Calculated properties

LAK gives C1 N1 V1 W1 in No. 31 (at the lattice parameters of NbWCN) a computed band gap of 0.0 eV.
HSE06 gives Ca1 Ga2 Pd1 Sn1 in No. 42 a computed band gap of 0.0 eV.
HSE06 gives Cu2 Se4 Si1 Sr1 in No. 121 a computed band gap of 1.8 eV.
MS2 gives lanthanum aluminum germanide in No. 191 a computed band gap of 0.0 eV. As measured, LaAlGe (I41md) has a band gap of 0 eV (a metal, no gap).
WC predicts that Sb3AsO4F4 in P1 has a computed band gap of 3.0 eV.
LDA gives A15 Zr$_{3}$Sn a computed band gap of 0.0 eV. When Zr3Sn (Pm-3n) is measured, the band gap is 0 eV (A15, a metal, no gap).
r²SCAN+rVV10 gives ordered Ge$_{0.8}$Si$_{0.2}$ in No. 12 a computed band gap of 0.6 eV. Measurements on Ge0.8Si0.2 (alloy, Fd-3m) find a band gap of 0.86 eV (single crystal).
optB88-vdW gives SiSH2 in Cm a computed band gap of 2.1 eV.
PBEsol+D3 gives Ag1 Al2 Au1 O4 in No. 187 (+2% uniaxial strain parallel to [0001]) a computed band gap of 0.4 eV.
HSE06 gives As2 Ni1 Sr1 V1 in No. 119 a computed band gap of 0.0 eV.
r2SCAN predicts that rock-salt gallium telluride in No. 225 (applied [001]–[110] shear of +6.75%) has a computed band gap of 0.0 eV. Measurements on unstrained GaTe (layered, C2/m) find a band gap of 1.66 eV (300 K).
GW (G₀W₀@PBE) predicts that 6R-lead iodide has a computed band gap of 3.2 eV. In the lab, PbI2 (hexagonal, P-3m1) shows a band gap of 2.3 eV (300 K, direct).
HSE06 gives Ba2 Ge1 O6 Zr1 in No. 225 (at the lattice parameters of Ba$_{2}$ZrSnO$_{6}$) a computed band gap of 4.5 eV.
r2SCAN predicts that In1 Mg2 Sr1 Zn1 in No. 107 (at the lattice parameters of SrMg$_{2}$InSn) has a computed band gap of 0.0 eV.
revTPSS predicts that strontium carbonate in No. 160 has a computed band gap of 4.7 eV.
DD-RSH-CAM predicts that NaAgIn2S4 in I-4 has a computed band gap of 2.9 eV.